[DFT (r2SCAN)] hexagonal DyTaN2 (space group P6_3/mmc, No. 194): V/N = 12.0 Å^3/atom
[DFT (r2SCAN)] monoclinic CaPO3F (space group C2/m, No. 12): magnetic moment per atom = 0.00 μB/atom
[r2SCAN+rVV10] monoclinic Be2P2O7 (space group C2/m, No. 12): V/N = 12.6 Å^3/atom
[r2SCAN with independent particles and HSE06's gap, at 589 nm] monoclinic RbSbO2 (space group C2/c, No. 15): birefringence Δn at 589 nm for a photon energy below the direct gap = 0.179, refractive index at 589 nm (for photon energies below the direct gap) = 1.93
[DFT (r2SCAN)] rhombohedral Ba(IO3)2 (space group R3, No. 146): V/N = 19.8 Å^3/atom
[r2SCAN+rVV10] cubic PbF2: calculated minimum direct band gap = 5.03 eV; vs lab value: band gap = 5.0 eV (CaF2 type, approximate)
[DFT (r2SCAN)] hexagonal ScNbN2 (space group P6_3/mmc, No. 194): theoretical density = 6.38 g/cc, ΔE vs. competing phases = -116 meV per atom, cohesive energy Ec = 6.88 eV per atom
[hybrid DFT (HSE06)] orthorhombic TbAgPo2 (space group P2_12_12_1, No. 19) (remark: 4f levels left out): calculated minimum direct band gap = 1.06 eV
[DFT (r2SCAN)] trigonal Li2CuN (space group P-3m1, No. 164): E_f = -0.34 eV per atom
[DFT-LDA] orthorhombic Na3TlGeO4 (space group P2_12_12_1, No. 19): V/N = 16.2 Å^3/atom
[r2SCAN+rVV10] monoclinic ClO2F7 (space group C2, No. 5): magnetic moment per atom = 0.00 μB/atom
[r2SCAN's bands fitted to HSE06's (with spin-orbit coupling)] CuZn2AlS4 (space group I-42m), temperature: 300, bands: hse06, carriers: holes, doping: 19: HSE06+SOC band gap of the bands used = 3.01 eV
[DFT (PBEsol)] rhombohedral NiTe (space group R3m, No. 160): ρ(300 K) = 24.2 uOhm cm
[a calculation of effective masses (r2SCAN on HSE06+D3's structure, without spin-orbit coupling)] orthorhombic PtGeS3 (space group Pmma, No. 51): minimum eigenvalue of the hole effective-mass tensor = 0.33 m_e, hole effective mass in the heaviest direction = 1.31 m_e, splitting between the top two valence bands at the VBM = 0.74 eV, minimum energy separation to the next conduction band for states near the CBM = 0.94 eV, minimum VB1–VB2 splitting over states near the VBM = 0.61 eV, splitting between the spin-up and spin-down conduction band minima = 0.00 eV
[DFT (r2SCAN)] cubic Lu2RuZn (space group Fm-3m, No. 225): E_f = -0.44 eV per atom
[DFT (r2SCAN)] BaPdPtO4 (space group Pnma): magnetic moment per atom = 0.00 μB/atom
[rev-vdW-DF2] trigonal Zr2Te3Br (space group P3m1, No. 156): E_f = -0.97 eV per atom
[hybrid DFT (HSE06)] hexagonal RbScO2 (space group P6_3/mmc, No. 194): calculated minimum direct band gap = 5.56 eV
[DFT (r2SCAN)] Li2MoO4 (space group I-4): theoretical density = 3.11 g/cc, cohesive energy Ec = 5.15 eV per atom; vs lab value: Li2MoO4 (R-3): density = 3.03 g/cm³ (single crystal)
[r2SCAN+rVV10] orthorhombic Cs2SeS (space group Imm2, No. 44): magnetic moment per atom = 0.00 μB/atom
[DFT (r2SCAN)] ThRu (space group Pm-3m): E_f = -0.33 eV per atom; vs lab value: ThRu (orthorhombic, Cmcm): formation enthalpy = -121.8 kJ/mol (298 K)
[r2SCAN, from the optical spectrum] orthorhombic CaPdSn (space group Pnma, No. 62): free-carrier plasma energy = 3.89 eV
[DFT (r2SCAN)] tetragonal Rb3BaMgSn (space group P4/nmm, No. 129): calculated band gap Eg = 0.00 eV
[DD-r2SCANH] monoclinic MgSc2S4 (space group P2/m, No. 10): calculated band gap Eg = 2.33 eV; vs lab value: MgSc2S4 (Fd-3m): band gap = 3.0 eV (powder, 300 K, optical)
[DFT (r2SCAN)] Cd4Al6O12Se (space group I-43m): theoretical density = 4.16 g/cc, ΔE vs. competing phases = -11 meV per atom, cohesive energy Ec = 5.28 eV per atom
[r2SCAN+rVV10] Ag3TeI (space group R3): E_f = -0.13 eV per atom
[DFT (r2SCAN)] monoclinic Cs2Ti5O11 (space group C2/m, No. 12), window: 120 400 (remark: with a line 84% as strong at 279 cm⁻¹): phonon frequency ω of the strongest Raman-active mode with 120 < ω < 400 cm⁻¹ = 293 1/cm
[hybrid DFT (HSE06)] rhombohedral SrCdSn2O6 (space group R3, No. 146): E_f = -1.84 eV per atom
[r2SCAN+D4] NbSBr2 (space group C2): DOS effective mass of electrons mde = 3.94 m_e, minimum energy separation to the next conduction band for states near the CBM = 0.04 eV, effective electron mass mn* in the direction of lowest mass = 0.87 m_e, effective electron mass mn* in the direction of largest mass = 8.84 m_e, energy of the next band above the CBM at the same k-point, relative to the CBM = 0.41 eV, valence-band DOS effective mass = 22.08 m_e
[r2SCAN+rVV10] triclinic HgZnAsO4 (space group P-1, No. 2): theoretical density = 6.38 g/cc, ΔE vs. competing phases = 30 meV per atom, cohesive energy Ec = 3.68 eV per atom
[DFT (r2SCAN)] double perovskite Ca2ZnWO6: V/N = 11.7 Å^3/atom
[DFT (r2SCAN)] Ba4O3Te (space group Pmmm): E_f = -2.51 eV per atom